wolframite-type O4ScTa (space group P2/c, No. 13)
functional: PBEsol
volume: 12 Å³ per atom

Zr3Tl (space group Pm-3n)
functional: PBEsol
volume: 22 Å³ per atom

hexagonal MoTe4W (space group P-6m2, No. 187), +3% (0001) biaxial strain
functional: rev-vdW-DF2
volume: 27 Å³ per atom

In2PAs (space group R3m), +3% biaxial strain in the (0001) plane
functional: PBEsol
volume: 28 Å³ per atom

tetragonal La2O9Ti3Y (space group P4/mmm, No. 123)
functional: r2SCAN
volume: 12 Å³ per atom

tetragonal HgP6Sn3Zn2 (space group P-4m2, No. 115), -1% (110) biaxial strain
functional: PBE
volume: 24 Å³ per atom

cubic Be2Si (space group Fm-3m, No. 225), +1% (001) biaxial strain
functional: r2SCAN
volume: 12 Å³ per atom

CdTe
functional: LDA
volume: 34 Å³ per atom
observed: volume 34.01 Å³/atom (diffraction)

trigonal GeSiSn (space group P-3m1, No. 164), -0.75% [11-20] uniaxial strain
functional: PET-OMAD-S (machine-learned potential)
volume: 25 Å³ per atom

CrB-type AlHf
functional: PBE
volume: 19 Å³ per atom

Mg2Zn3O5 (space group R3m)
functional: PBE
volume: 12 Å³ per atom

rhombohedral Ag2AlCu2 (space group R3m, No. 160)
functional: EAM (force field)
volume: 15 Å³ per atom

Hf3ZrO8 (space group Pmm2), +2% uniaxial strain along [010]
functional: PBE
volume: 11 Å³ per atom

hexagonal CNa6Se (space group P-6m2, No. 187)
functional: PBEsol
volume: 22 Å³ per atom

orthorhombic CdSe6Sn5 (space group Cmm2, No. 35), -0.5% [010] uniaxial strain
functional: rVV10
volume: 29 Å³ per atom

trigonal AlGa5In2N8 (space group P3m1, No. 156), -0.8% (0001) biaxial strain
functional: PET-OMAD-S (machine-learned potential)
volume: 12 Å³ per atom

cubic GaIn3P4 (space group P-43m, No. 215)
functional: PBE
volume: 25 Å³ per atom

BaSnZr2O6 (space group Pmm2)
functional: PBE
volume: 15 Å³ per atom

monoclinic AgCl2K (space group Cm, No. 8)
functional: PBEsol
volume: 32 Å³ per atom

VNbCN (space group R3m)
functional: PBE
volume: 10 Å³ per atom

tetragonal As3Au (space group P4/mmm, No. 123)
functional: PET-OMat-S (machine-learned potential)
volume: 20 Å³ per atom

TiSi3C4 (space group P-4m2), -1.2% uniaxial strain along [001]
functional: PBEsol
volume: 11 Å³ per atom

tetragonal I2OTeV2 (space group P4mm, No. 99), under 2 GPa pressure
functional: r2SCAN+rVV10
volume: 22 Å³ per atom

cubic Bi4Na8V (space group Fd-3m, No. 227)
functional: PBE
volume: 32 Å³ per atom